Simulation summary

According to HSE06, KCr2F6 (space group #14) has a volume of 14.5 Å³/atom.
According to GW (G0W0@r2SCAN), SiO2 (space group #113) (start: r²SCAN) has a calculated band gap of 9.83 eV. Experiment gives SiO2 (phase not stated) a band gap of 9.0 eV (300 K).
According to r2SCAN+U+rVV10, Pb3FeAs8O24 (space group #12) (remark: the magnetic order is undecided) has a largest atomic moment of 3.60 μB, a magnetisation of 0.11 T and a lead of parallel spins over the best other order of 0.0 meV per magnetic atom.
At the PBE level, Be(HF2)F (space group #24) shows a formation energy of -2.57 eV/atom.
According to r2SCAN, Na3As-type Na3Sb has a density of 2.72 g/cm³, an energy above competing phases of -88 meV/atom and a cohesive energy of 2.02 eV/atom. Measurements on it find a density of 2.67 g/cm³ (hexagonal, calculated from crystal structure).
According to r2SCAN, perovskite LaRhO3 has a volume of 12.5 Å³/atom. As measured, LaRhO3 (Pnma) has a volume of 12.43 Å³/atom (294 K, diffraction).
At the r2SCAN+U level, K2CoO3 (space group #63) shows a volume of 14.9 Å³/atom.
At the PBEsol level, half-Heusler SmNiBi (remark: 4f moments left out) shows a net magnetic moment of 0.00 μB/atom.
According to r2SCAN, Ca(O2)2 (space group #65) has a volume of 13.7 Å³/atom.
At the PBE level, Li13Si3 (space group Pm-3m) shows a formation energy of -0.18 eV/atom.
According to a Pourbaix diagram (r2SCAN+rVV10, with tabulated energies of ions and oxides), scheelite-type PbWO4 (space group I41/a) has a largest share of its atoms other than O and H that dissolve or leave as gas from pH 5 to 9 and from 0.6 to 1 V of 0.0 %, a volume of the solids with oxygen that it turns into where it is least stable from pH 5 to 9 and from 0.6 to 1 V, over its own of 0.0, a largest driving force to decompose in water from pH 5 to 9 and from 0.6 to 1 V of 0.00 eV per atom and a log10 of its highest solubility in mol/kg from pH 5 to 9 and from 0.6 to 1 V of -7.1.
According to r2SCANh, In2HfWO8 (space group P1) has a net magnetic moment of 0.00 μB/atom.
At the PBE level, Ni7B3 (space group #186) shows a density of 7.98 g/cm³, an energy above competing phases of 13 meV/atom, a cohesive energy of 5.47 eV/atom and a states at Fermi level of 0.53 per eV per atom.
According to r2SCAN+U, Cd2CoO4 (space group #227) has a largest atomic moment of 3.00 μB, a magnetisation of 0.00 T and a lead of parallel spins over the best other order of -88 meV per magnetic atom.
According to PBE, SrFe2Si2 (space group #139) has a largest atomic moment of 0.65 μB, a magnetisation of 0.00 T, a size of the spin polarisation at Fermi level of 0.0 % and a lead of parallel spins over the best other order of -3.9 meV per magnetic atom.
At the r2SCAN level, SrMnGe (space group #129) shows a volume of 24.1 Å³/atom. When it is measured, the volume is 24.24 Å³/atom (diffraction).